First-principles data

| crystal | symmetry | case | experiment | theory | remark | result |
|---|---|---|---|---|---|---|
| cubic PdGaGe | F-43m, cubic | - | - | anisotropic Eliashberg theory in r²SCAN | - | anisotropic Eliashberg Tc (r2SCAN) 3.0 K |
| Lu5Pt3 | P63/mcm | - | - | DFT (r2SCAN) | - | crystallographic density Dx 13.74 g/cm³; energy relative to competing phases 27 meV per atom; E_coh per atom 5.94 eV per atom; density of states at the Fermi level 0.77 per eV per atom |
| Cu2ZnSiSe4 | I-4 | - | - | DFT (r2SCAN) | - | larger of the average electron and hole effective masses 0.89 mₑ |
| cubic Fe₃RuN | Pm-3m, cubic | - | - | DFT (r2SCAN) | - | crystallographic density Dx 8.20 g/cm³; energy relative to competing phases 115 meV per atom; E_coh per atom 4.97 eV per atom; density of states at the Fermi level 0.69 per eV per atom |
| CrCl3 | P63/mcm | - | CrCl3 (R-3): ordered moment = 2.86 μB (single crystal, for Cr, 5.5 K, single-crystal neutron diffraction); CrCl3 (phase not stated): saturation magnetisation = 0.388 T (1.5 K) | r²SCAN+rVV10 | - | largest local moment 2.63 μ_B; magnetisation μ0M 0.00 T; energy by which FM order is favored over the best competing order -73 meV per magnetic atom |
| tetragonal Na₂ZnSiSe₄ | I-42m, tetragonal | - | - | DFT (r2SCAN) | - | average volume per atom 22.7 Å^3/atom |
| tetragonal LaNiO₂ | P4/mmm, tetragonal | - | - | DFT (r2SCAN) | - | magnetic moment per atom 0.00 Bohr magnetons per atom |
| YTh2TaO8 | P2/c | - | - | hybrid DFT (HSE06) | - | E_f -3.66 eV per atom |
| rhombohedral samarium oxyiodide (SmOI) | R-3m, rhombohedral | - | - | r²SCAN+rVV10 | - | crystallographic density Dx 6.57 g/cm³; energy relative to competing phases 99 meV per atom |
| dolomite-type MgCd(CO3)2 | R-3 | - | - | DFT (r2SCAN) | - | magnetic moment per atom 0.00 Bohr magnetons per atom |
| tetragonal Li₈Ca₃MgF₁₆ | P4mm, tetragonal | - | - | DFT (r2SCAN) | - | r2SCAN harmonic volumetric specific heat at 298 K 3.34 MJ/(m³·K) |
| trigonal Sc₂CI₂ | P-3m1, trigonal | - | - | r²SCAN+rVV10 | - | average volume per atom 23.1 Å^3/atom |
| trigonal bismuth sulfoiodide (BiSI) | P3m1, trigonal | - | - | r²SCAN+rVV10 with independent particles and r²SCAN+rVV10's gap, where absorption reaches 1 per μm | by direct transitions alone, 0.11 eV above the indirect gap | E(α = 1 μm⁻¹) 2.24 eV |
| monoclinic Mg₄Al₃Ge₄ | C2/m, monoclinic | - | - | DFT (PBEsol) | - | crystallographic density Dx 3.79 g/cm³; density of states at the Fermi level 0.33 per eV per atom |
| tetragonal Na₂AlSi | P4/nmm, tetragonal | compare: mixture | - | DFT (PBEsol) | - | PBEsol band gap 0.00 eV |
| tetragonal tantalum digermanide (TaGe₂) | I4/mcm, tetragonal | element: Ta | - | r²SCAN+rVV10 | - | Ta EFG Vzz -21.26 10²¹ V/m²; field-gradient asymmetry (Vxx − Vyy)/Vzz at the Ta nucleus 0.00; CQ(¹⁸¹Ta) 1629.67 MHz; max. ν_NQR(¹⁸¹Ta) 349.21 MHz |